Crystal & Space group & System & Method & Remark & Result & expt. \\
\hline
RaMo(AsO4)2 & C2/m & - & r2SCAN+U & - & bulk modulus B 56 GPa & - \\
Ga$_{2}$Ni$_{6}$Sm$_{3}$ & Im$\bar{3}$m & (110) surface plane & the study of adsorption in HSE06 (starting from r2SCAN's structures) & - & E$_{ads}$(O) from HSE06 -2.45 eV; E$_{ads}$(N) from HSE06 -1.57 eV; E$_{ads}$(N) − E$_{ads}$(O) (HSE06) 0.878 eV & - \\
rutile SnO2 & P42/mnm & interstitial Zn & r²SCAN & - & E$_{bind}$ (single Zn interstitial) -2.47 eV; voltage on addition of one Zn atom -1.24 V; volume change on inserting one Zn atom 25.2 Å³; change in total cell magnetisation on addition of one zinc atom 0.00 μ_B & - \\
hafnium indium carbide MAX phase & - & - & GGA-PBEsol & - & net magnetic moment μ 0.00 μ_B/atom & - \\
Ca4ZnO5 & I4 & - & HSE & - & calculated E$_{gap}$ 4.94 eV & - \\
calcium indium sulfide & Imma & - & r²SCAN & - & crystallographic density D$_{x}$ 3.90 g/cm^3; energy relative to competing phases 45 meV atom⁻¹; atomisation energy per atom 3.87 eV/atom & CaIn2S4 (spinel, Fd-3m): density 4.1 g/cm³ \\
Cd4GeSe6 & Cc & - & DD-r2SCANH with spin-orbit coupling & - & bandgap difference (lowest direct − fundamental, DD-r2SCANH) 0.00 eV & - \\
TiHfSb & I4/mmm & - & r²SCAN & - & cell volume per atom 20.1 Å3/atom & - \\
α-germanium nitride & - & (10$\bar{1}$0) surface plane & r2SCAN+rVV10 & may be polar & specific surface energy 2.26 J/m2 & - \\
Mn2TeO6 & P42/mnm & - & r²SCAN & - & crystallographic density D$_{x}$ 5.69 g/cm^3; energy relative to competing phases 48 meV atom⁻¹; atomisation energy per atom 4.52 eV/atom & density 5.69 g/cm³ (trirutile, powder, 293 K, pycnometry) \\
Li17RhTa18O36 & P-3m1 & - & HSEsol & - & cell volume per atom 9.4 Å3/atom & - \\
niobium dioxyfluoride & Cc & - & r2SCAN+rVV10 & - & formation enthalpy -3.09 eV/atom & - \\
orthorhombic Cu$_{3}$AsS$_{4}$ & - & - & HSE & - & calculated direct band gap 1.29 eV; calculated band gap with SOC 1.29 eV; crystallographic density D$_{x}$ 4.43 g/cm^3; energy relative to competing phases -34 meV atom⁻¹ & smallest direct gap 1.44 eV (optical and photocurrent spectra), band gap 1.24 eV, density 4.4 g/cm³ (enargite, X-ray cell) \\
Cu$_{2}$BaTe$_{2}$ & Pnma & (101) surface plane & r²SCAN & - & specific surface energy 0.45 J/m2 & - \\
beta-ferric oxide & - & - & r²SCAN & - & crystallographic density D$_{x}$ 5.15 g/cm^3; energy relative to competing phases 61 meV atom⁻¹; atomisation energy per atom 5.20 eV/atom & Fe2O3 (R-3c): cohesive energy 2404.3 kJ/mol (298 K); Fe2O3 (hematite, R-3c): density 5.26 g/cm³ (specific gravity) \\
Cu$_{4}$KAsS$_{4}$ & P2$_{1}$ & - & HSE & - & calculated direct band gap 2.29 eV; calculated band gap with SOC 2.23 eV & - \\
hexagonal bismuth phosphate & P3$_{1}$21 & - & HSE & - & calculated direct band gap 5.94 eV; calculated band gap with SOC 4.99 eV; crystallographic density D$_{x}$ 5.47 g/cm^3; energy relative to competing phases -88 meV atom⁻¹ & density 5.534 g/cm³ (ximengite, X-ray); BiPO4 (P21/c): optical gap 3.8 eV (from a Tauc plot for an indirect gap, at an unstated temperature, by diffuse reflectance, on a powder) \\
Ta$_{3}$Ge & I$\bar{4}$ & - & r²SCAN & - & net magnetic moment μ 0.00 μ_B/atom & - \\
Cr$_{2}$BaO$_{4}$ & Pmmn & - & HSE & - & formation enthalpy -2.53 eV/atom & - \\
yavapaiite-type BaGeP$_{2}$O$_{8}$ & - & - & a learned potential, on slabs that it relaxed and DFT didn't & - & ⟨γ⟩_Wulff (MLIP-relaxed slabs, not DFT-relaxed) 0.87 J/m2; surface area share of the dominant form in the equilibrium morphology (slabs relaxed by ML potential, not DFT) 56 %; equilibrium crystal shape (ECS) flatness (slabs relaxed by ML potential, not DFT) 1.317; equilibrium morphology elongation (slabs optimised with an ML potential, not with DFT) 1.09; Wulff shape sphericity (MLIP-relaxed slabs, no DFT relaxation) 0.86 & - \\
BiSb & R3m & - & r2SCAN+D4 & - & bulk modulus B 36 GPa & - \\
Be$_{2}$GeSiN$_{4}$ & I$\bar{4}$ & substitutional cobalt on the silicon site (CoSi) & r2SCAN, against HSE06's band edges & - & defect donor level below the conduction band edge 2.95 eV; acceptor ionization energy 2.25 eV; depth of the defect's deepest level from the nearer band edge 2.25 eV & - \\
Mn$_{7}$PbBa$_{16}$I$_{48}$ & P$\bar{1}$ & - & r2SCAN+U+rVV10 & - & crystallographic density D$_{x}$ 5.08 g/cm^3; energy relative to competing phases 6 meV atom⁻¹ & - \\
Sn4P3 & R-3m & (0001) surface & r²SCAN & - & E$_{vac}$ − E$_{F}$ 4.61 eV & - \\